Simulation summary

formula, space group, system, lab value, theory, remark, ionization potential [eV]
sphalerite-type CdTe (110), -, 4.5 Å film, ionisation energy 5.78 eV ((110) face), LDA, -, 5.5
GaInSe2, #160, "2D slab, 3 layers", -, PBE+D3(BJ), doubtful, 5.7
Sc2InN3, P-3m1, "(10-10) surface, 11.2 Å film", -, r2SCAN, -, 3.7
rock-salt PbSe, Fm-3m, "(001) surface, 9.2 Å film", -, PW91, -, 4.6
β-Si3N4 (0001), #176, 5.8 Å film, -, HSE06@PBE, -, 7.1
CuPt-ordered GaAlAs2, R3m, "(11-20) surface, 4.1 Å film", -, HSE06, -, 5.9
CuLiO (110), #139, 18.1 Å film, -, PBE, -, 3.9
VLi2O3 (010), #9, 8.5 Å film, -, PBE+U, -, 5.1
wurtzite ZnS (11-20), -, 5.8 Å film, ZnS (phase not stated): ionisation energy 7.5 eV, WC, -, 6.3
Al2NP, P3m1, "(11-20) surface, 5.2 Å film", -, PBEsol, -, 5.4
Al2InN3 (11-20), #156, 9.8 Å film, -, r2SCAN, -, 5.3
AlBNAs (010), #8, 5.3 Å film, -, LDA, "doubtful: the cells may differ in a second way, such as a distortion that only some of them made, so their differences needn't come from the stated change", 5.4
K2PtC2, P-3m1, "(11-20) surface, 7.6 Å film", -, r2SCAN, -, 2.6
InAl2P3, P3m1, "(11-20) surface, 6.0 Å film", -, HSEsol, -, 6.0
ZnHgTe2 (11-20), #160, 4.4 Å film, -, LDA, -, 5.3
AlB2N3 (11-20), #156, 8.2 Å film, -, PBEsol, -, 5.3
beta-Ge3N4, P63/m, "(0001) surface, 4.7 Å film", -, LDA, -, 6.3
B6As, R-3m, "(0001) surface, 7.9 Å film", -, HSE06, -, 6.0
Pb4SO3, -, 2D slab, -, PBEsol, -, 4.2
NbYO4 (001), #13, 5.3 Å film, -, PBE, -, 7.3
BSb, -, sheet, -, PBEsol, -, 4.6
Zn2MgO3 (100), #36, 9.7 Å film, -, WC, -, 6.4
GeSi3O8 (010), #65, 9.1 Å film, -, HSE06@PBE, -, 8.9
In3PAsSb (11-20), #156, 4.4 Å film, -, PBE+D3, -, 5.0
SnCdLa2O6 (001), #14, 6.0 Å film, -, PBE0@PBE, -, 6.9
InCuSe2 (11-20), #160, 4.1 Å film, "InCuSe2 (I-42d): ionisation energy 5.65 eV (single crystal, (011) face, photoelectron spectroscopy)", PBEsol, -, 5.3
AuAsP2Se7, C2, "sheet, 2 layers", -, PBE+D3(BJ), doubtful, 4.4
Ba2PCl, R-3m, "(11-20) surface, 4.6 Å film", -, HSE06@PBE, -, 3.3
wurtzite-derived beta-GaCuO2 (100), -, 5.3 Å film, -, PBEsol, -, 4.7
beta-Ga2O3 (100), -, 11.9 Å film, -, optB88-vdW, -, 7.3
ZnMgO2 (11-20), #166, 7.6 Å film, -, PBE, -, 4.7
Al4As3F3 (010), #8, 4.0 Å film, -, HSE06@PBE, -, 6.4